formula & space group & system & lab value & method & remark & result \\
\hline
orthorhombic tantalum pentoxide (010) surface & Cmmm, No. 65 & 13.0 Å slab & bulk Ta2O5 (Amm2): band gap 4.0 eV (powder, diffuse reflectance) & GGA-PBEsol & - & calculated electronic band gap 0.9 eV \\
monoclinic In$_{4}$AlP$_{3}$As$_{2}$ (010) surface & Cm, No. 8 & 4.2 Å slab & - & HSE06@PBE & - & calculated electronic band gap 2.4 eV \\
orthorhombic FeCoNi (010) surface & Imm2, No. 44 & 8.8 Å slab & - & GGA-PBEsol & - & workfunction 4.8 eV \\
LiC & Immm & B substituting for C, under -1.5% of biaxial strain in the (100) plane, 1 in 16 & - & revTPSS & doubtful: it includes the strain energy of another functional's geometry & substitution energy 2.8 eV \\
Cd3SSeTe & P3m1, no. 156 & (11-20) surface, 6.6 Å thin film & - & PBEsol+D3(BJ) & - & calculated min. direct gap 1.444 eV \\
tetragonal Ga$_{3}$AlP$_{4}$ & P-4m2, No. 115 & silicon dopant on a phosphorus site (Si$_{\mathrm{P}}$) (next to 4 Ga), 1 in every 16 substituted & - & r2SCAN meta-GGA & - & lattice constant a 3.852 angstrom; c-axis lattice parameter 11.02 angstrom; ⟨d⟩ from the doped site to its 4 NNs 2.394 angstrom; relative change in volume per atom 0.546 % \\
ZrNBr & R-3m & sheet, 3 layers & - & DFT-LDA & - & EA 4.9 eV \\
monoclinic Mg$_{2}$SSe & C2/m, No. 12 & neutral selenium vacancy (V$_{\mathrm{Se}}$), biaxial ε$_{∥}$ = -2.4% in (11-20) ({110} in cubic indices), 72 atoms/cell & - & GGA-PBEsol & - & average nearest-neighbor outward relaxation at the defect site -0.162 angstrom; max. displacement of host atoms 0.190 angstrom \\
ScB2 & - & (11-20) film, about 8 Å thick & - & GGA-PBE & - & workfunction 3.7 eV \\
hexagonal Ni$_{2}$Al$_{5}$ & P6$_{3}$/mmc, No. 194 & - & - & GGA-PBE & - & lattice constant a 7.850 angstrom; c-axis lattice parameter 7.478 angstrom \\
orthorhombic Hf$_{3}$ZrO$_{8}$ & Amm2, No. 38 & - & - & PBE0@PBE & - & calculated largest spacing between adjacent energy levels near the Fermi level 7.148 eV; calculated highest occupied to lowest unoccupied eigenvalue gap 7.148 eV \\
monoclinic BiSbTe$_{3}$ & C2/m, No. 12 & 2D slab, layer count 1 & - & PBE+D3(BJ) & - & cleavage energy 0.5 J m-2 \\
MgHg4Te5 & I-4m2 & (100) surface, 4.6 Å film & - & r²SCAN+rVV10 & doubtful: it includes the strain energy of another functional's geometry & surface energy σ 0.3 J m-2 \\
trigonal PbGe$_{3}$ (11-20) surface & P3m1, No. 156 & 10.5 Å slab & - & GGA-PBE & - & workfunction 4.3 eV \\
ZrGeO4 & I41/a & (001) surface, 7.9 Å film & - & HSE06@PBE & - & calculated electronic band gap 5.8 eV \\
monoclinic CdSe$_{2}$O$_{5}$ (001) surface & C2/c, No. 15 & 7.8 Å slab & - & GGA-PBEsol & - & valence band maximum below the vacuum level 6.6 eV \\
rutile-type calcium bromide & P4$_{2}$/mnm, No. 136 & - & CaBr2 (Pnnm): formation enthalpy -682.8 kJ/mol & r2SCAN meta-GGA & - & formation energy per atom -2.4 eV/atom \\
zincblende indium antimonide (110) surface & F-43m, No. 216 & 11.7 Å slab & - & LDA (VWN) & doubtful: it includes the strain energy of another functional's geometry & surface energy σ 0.5 J m-2 \\
orthorhombic H$_{2}$CrO$_{2}$ & Cmc2$_{1}$, No. 36 & 2D slab, 2 layers thick & - & HSEsol & not the ground state & EA 1.5 eV \\
hexagonal SiGe & P6$_{3}$mc, No. 186 & bismuth dopant on a germanium site (Bi$_{\mathrm{Ge}}$) (site 1 of 2), 1 in every 16 substituted & - & GFN1-xTB (tight binding) & - & calculated highest occupied to lowest unoccupied eigenvalue gap 0.000 eV \\
CrSiS3 & - & sheet & - & WC & not the ground state & maximum atom-resolved spin moment 2.736 Bohr magnetons \\
rhombohedral Ta$_{3}$CN$_{2}$ & R32, No. 155 & neutral nitrogen vacancy (V$_{\mathrm{N}}$), periodic cell with 24 atoms & - & optB86b-vdW & - & density of states within about 0.4 eV of the Fermi energy 0.422 states/eV per atom \\
InGaSSe & P3m1 & sheet, 1 layer & - & PBE+D3(BJ) & - & EA 4.5 eV \\
rhombohedral MoSTe & R3m, No. 160 & - & - & DFT-LDA & - & calculated min. direct gap 1.279 eV \\